First-principles data

Within N12, tetragonal Mo4IrRhCo2 in No. 129 (2/2 superlattice) is found to have a DOS within ~0.4 eV of EF of 0.746 states/eV per atom.
CuAuSn in I4/mmm was studied in HSE06, where its DOS within ~0.4 eV of EF equals 0.255 states/eV per atom.
orthorhombic NbPtSi in No. 62 was studied in PBEsol, where its DOS within ~0.4 eV of EF equals 0.581 states/eV per atom.
Within TASK, MoCo3Ni4 in I4/mmm is found to have a DOS within ~0.4 eV of EF of 0.923 states/eV per atom, a degree of spin polarisation around EF of -49.06 % and a largest atomic spin magnetic moment of 2.094 μB.
tetragonal MnCu4ZnAl2 in No. 123 was studied in PBEsol, where its DOS within ~0.4 eV of EF equals 0.382 states/eV per atom, its degree of spin polarisation around EF equals -19.43 % and its largest atomic spin magnetic moment equals 3.122 μB.
CoNiPdInSb in Pmm2 (1 + 1 superlattice) was studied in GAM, where its DOS within ~0.4 eV of EF equals 0.749 states/eV per atom, its degree of spin polarisation around EF equals -22.21 % and its largest atomic spin magnetic moment equals 0.866 μB.
Within WC, AuB2 in P6/mmm is found to have a DOS within ~0.4 eV of EF of 0.330 states/eV per atom.
MoPt2-type WPt2 was studied in LDA, where its DOS within ~0.4 eV of EF equals 0.528 states/eV per atom.
Within r2SCAN, rhombohedral Rh2AlGa in No. 166 (2/2 superlattice) is found to have a DOS within ~0.4 eV of EF of 0.378 states/eV per atom.
trigonal Sc2CuAl3 in No. 156 was studied in OFR2, where its DOS within ~0.4 eV of EF equals 0.530 states/eV per atom.
orthorhombic WPtRhCo in No. 40 (1/1 superlattice) was studied in r²SCAN+rVV10, where its DOS within ~0.4 eV of EF equals 0.656 states/eV per atom, its degree of spin polarisation around EF equals -1.31 % and its largest atomic spin magnetic moment equals 1.563 μB.
Within r2SCAN, rhombohedral PtAu3 in No. 166 is found to have a DOS within ~0.4 eV of EF of 0.369 states/eV per atom.
Within PBEsol, tetragonal CoNi in No. 129 (4/4 superlattice) is found to have a DOS within ~0.4 eV of EF of 1.266 states/eV per atom, a degree of spin polarisation around EF of -61.66 %, a largest atomic spin magnetic moment of 1.627 μB, a MAE per atom (> 0 for easy axis) of -0.014 meV/atom, a MAE per unit volume (positive for easy-axis anisotropy) of -0.218 MJ/m³ and an orbital part of the moment on the most strongly magnetic element of 0.068 μB. When Co0.5Ni0.5 (alloy, Fm-3m) is measured, the magnetic anisotropy constant is -0.0108 MJ/m³ (293 K, K1; composition in %). When CoNi (alloy, Fm-3m) is measured, the ordered moment is 1.8 μB (for Co, neutron diffuse scattering).
Within PBEsol, Ir2CoNi in I-4m2 is found to have a DOS within ~0.4 eV of EF of 1.321 states/eV per atom, a Voigt–Reuss–Hill shear modulus of 174.0 GPa, a Hill Young's modulus EH of 443.3 GPa, a second-order elastic constant C11 of 468.6 GPa, a second-order elastic constant C12 of 257.8 GPa and a second-order elastic constant C13 of 238.2 GPa.
Within PBEsol+SOC, L10 NiPt in P4/mmm is found to have a DOS within ~0.4 eV of EF of 1.549 states/eV per atom, a largest atomic spin magnetic moment of 0.581 μB and a maximum absolute m_orb over all atomic sites of 0.091 μB. Experimentally, Ni0.5Pt0.5 (alloy, Fm-3m) has an ordered moment of 0.28 μB (for Ni, magnetic diffuse neutron scattering).
Ti2Ta2NbWCo2 in P-4m2 (2 + 2 superlattice) was studied in PBEsol, where its DOS within ~0.4 eV of EF equals 0.810 states/eV per atom.
Within vdW-DF, orthorhombic LaCuInGa2 in No. 44 is found to have a DOS within ~0.4 eV of EF of 0.328 states/eV per atom.
Within PBEsol, orthorhombic ZrNiGe in No. 62 is found to have a DOS within ~0.4 eV of EF of 0.482 states/eV per atom.
Within SOGGA, FePt4Pd3 in I4/mmm is found to have a DOS within ~0.4 eV of EF of 1.113 states/eV per atom, a degree of spin polarisation around EF of -12.78 % and a largest atomic spin magnetic moment of 3.212 μB.
monoclinic Y8ON in No. 5 (1/1 superlattice) was studied in r²SCAN-L, where its DOS within ~0.4 eV of EF equals 1.337 states/eV per atom.
Within SCAN, trigonal Cs2MoI3Br3 in No. 156 (1/1 superlattice) is found to have a DOS within ~0.4 eV of EF of 0.468 states/eV per atom, a degree of spin polarisation around EF of 80.32 % and a largest atomic spin magnetic moment of 1.896 μB.
Within BEEF-vdW, Zr4MnFe3 in P4/mmm (remark: doubtful: the average over energy may be far from the value at the Fermi level itself, and can even change the other way) is found to have a DOS within ~0.4 eV of EF of 0.709 states/eV per atom.
orthorhombic V2RuPt in No. 47 (1/1 superlattice) was studied in LAK, where its DOS within ~0.4 eV of EF equals 1.117 states/eV per atom.
monoclinic Pd2NiPtSi2 in No. 11 (4/4 superlattice) was studied in r2SCAN (remark: doubtful: the k-mesh, or the interpolation on it, may be too coarse), where its DOS within ~0.4 eV of EF equals 0.211 states/eV per atom.
monoclinic Pt2InGaSi2 in No. 11 (2/2 superlattice) was studied in r²SCAN-L, where its DOS within ~0.4 eV of EF equals 0.327 states/eV per atom.
tetragonal CuRuAl2 in No. 123 (4/4 superlattice) was studied in LDA, where its DOS within ~0.4 eV of EF equals 0.449 states/eV per atom.
W2IrPt in Pmm2 (1 + 1 superlattice) was studied in r2SCAN, where its DOS within ~0.4 eV of EF equals 0.497 states/eV per atom.
Within LDA+SOC, 1T-TaS2 is found to have a DOS within ~0.4 eV of EF of 0.481 states/eV per atom.
BaSrNi2S6 in P-6m2 (1 + 1 superlattice) was studied in v2-sregTM (remark: doubtful: the average over energy may be far from the value at the Fermi level itself, and can even change the other way), where its DOS within ~0.4 eV of EF equals 0.419 states/eV per atom.
hexagonal YRh in No. 194 was studied in LDA, where its DOS within ~0.4 eV of EF equals 0.423 states/eV per atom.
cubic ZrCd6 in No. 225 was studied in LDA, where its DOS within ~0.4 eV of EF equals 0.858 states/eV per atom.
tetragonal Zr8NiPtAlGa in No. 75 (2/2 superlattice) was studied in HSE06, where its DOS within ~0.4 eV of EF equals 0.933 states/eV per atom.